crystal, space group, case, measured, functional, result
Hf3CN2, "P-3m1, No. 164", uniaxial [0001] strain of -1%, -, LDA, volume 11.4 Å³ per atom
wurtzite GaN, -, -, "band gap = 3.39 eV (2H, 300 K)", HSE06@PBE, computed band gap 2.92 eV
TiAl, "P-6m2, No. 187", -, "TiAl (P4/mmm): band gap = 0 eV (metallic, no gap)", WC, computed band gap 0.00 eV
FeIrPdNi, "Pmmm, No. 47", -, -, MACE-MPA-0 (machine-learned potential), shear modulus (Hill average) 96.93 GPa; Young's modulus (Hill average) 252.1 GPa; Poisson's ratio (Hill average) 0.300; longitudinal speed of sound in a polycrystal 5.149 km/s; transverse speed of sound in a polycrystal 2.752 km/s; elastic Debye temperature 385.3 K
W6ZnSiSe6, "P-6, No. 174", uniaxial [0001] strain of +2.25%, -, GGA-PBE, mean transverse strain -0.654 %
ordered In0.5Al0.5N, "Pmc2_1, No. 26", -, -, GGA-PBEsol, lowest optical phonon at the zone centre (negative if imaginary) 94.24 cm⁻¹
BaCaZr2O6, "Pmm2, No. 25", lattice parameters set to BaSrZr2O6 values, -, HSE06@PBE, computed band gap 5.13 eV
InTe, "C2/m, No. 12", -, InTe (I4/mcm): formation enthalpy = -17.2 kcal/mol (298 K), PBE+D3(BJ), energy of formation -0.27 eV per atom
KAuS, "Cmcm, No. 63", uniaxial [001] strain of -1.6%, unstrained KAuS (Cmcm): volume = 26.89 Å³/atom (diffraction), r²SCAN, volume 27.4 Å³ per atom
PtBi, "Pm-3m, No. 221", -, -, optB88-vdW, bulk modulus 103 GPa
HoCoSn, "Pnma, No. 62", -, -, GGA-PBE, energy of formation -0.49 eV per atom
LiNbO3, "Amm2, No. 38", -, "LiNbO3 (R3c): electronic permittivity = 4.5 (single crystal, at 1060 nm, square of refractive index at 1.06 um)", GGA-PBEsol, lowest optical phonon at the zone centre (negative if imaginary) -147.0 cm⁻¹; mean electronic relative permittivity 4.926